Calculated properties

Q: What does HSE06 give for orthorhombic ScOBr (Pmmn, orthorhombic)?
A: The computed least direct gap is 4.89 eV.

Task: estimate the HSE06 result for NbO2Cl (P21/m).
Answer: computed least direct gap 4.17 eV

Q: What does HSE06 give for monoclinic Hg2MoO4 (C2/c, monoclinic)?
A: The computed least direct gap is 3.25 eV.

Q: What does r²SCAN give for triclinic LaCd2SbO6 (P-1, triclinic)?
A: The computed least direct gap is 2.12 eV.

Q: What does r²SCAN give for Li3S2 (P-3m1)?
A: The computed least direct gap is 2.06 eV.

Task: estimate the r²SCAN result for NaGaS2 (I4/mcm).
Answer: computed least direct gap 3.23 eV

Task: estimate the HSE06 result for monoclinic LiInW2O8 (C2/c, monoclinic).
Answer: computed least direct gap 4.73 eV and computed band gap with spin-orbit coupling 4.61 eV

Task: estimate the HSE06 result for orthorhombic ThO(CO3) (Pmm2, orthorhombic).
Answer: computed least direct gap 5.73 eV

Q: What does HSE06 give for chalcopyrite LiAlTe2?
A: The computed least direct gap is 3.08 eV and the computed band gap with spin-orbit coupling is 2.84 eV.

Q: What does HSE06 give for orthorhombic K2PdTe2 (Immm, orthorhombic)?
A: The computed least direct gap is 1.72 eV.

Task: estimate the r²SCAN result for tetragonal Sr(N3)2 (I4/mmm, tetragonal).
Answer: computed least direct gap 3.32 eV

Task: estimate the HSE06 result for RbAlO2 (Fd-3m).
Answer: computed least direct gap 5.07 eV, density 3.70 g/cm³ and energy above competing phases 19 meV/atom

Q: What does HSE06 give for monoclinic Na2LuInO4 (C2/m, monoclinic)?
A: The computed least direct gap is 4.26 eV.

Task: estimate the HSE06 result for trigonal BiSbI6 (P312, trigonal).
Answer: computed least direct gap 2.53 eV

Task: estimate the HSE06 result for orthorhombic K2PbO3 (Cmc21, orthorhombic).
Answer: computed least direct gap 2.80 eV

Q: What does r²SCAN give for cubic CuAl5Se8 (F-43m, cubic)?
A: The computed least direct gap is 1.20 eV.

Q: What does r2SCAN+rVV10 give for NaSnCl3 (Pna21)?
A: The computed least direct gap is 3.66 eV.

Q: What does HSE06 give for RuP6S2 (C2/m)?
A: The computed least direct gap is 0.41 eV.

In the lab, TlInS2 (layered, C2/c) shows a smallest direct gap of 2.58 eV (10 K, absorption and reflection spectroscopy).
Q: What does HSE06 give for hexagonal TlInS2 (P63/mmc, hexagonal)?
A: The computed least direct gap is 1.96 eV.

Q: What does HSE06 give for monoclinic CsHg5Cl11 (C2/m, monoclinic)?
A: The computed least direct gap is 4.18 eV.

Q: What does HSE06 give for monoclinic Tl2MnTcCl6 (C2/m, monoclinic)?
A: The computed least direct gap is 1.78 eV.

Q: What does HSE06 give for LiSi2N3 (Cmc21)?
A: The computed least direct gap is 6.99 eV, the density is 3.02 g/cm³ and the energy above competing phases is -106 meV/atom.

Q: What does r²SCAN give for tetragonal LiSrN (P42/mmc, tetragonal)?
A: The computed least direct gap is 1.23 eV.

Q: What does HSE06 give for tetragonal K2BrClF2 (I4mm, tetragonal)?
A: The computed least direct gap is 4.64 eV.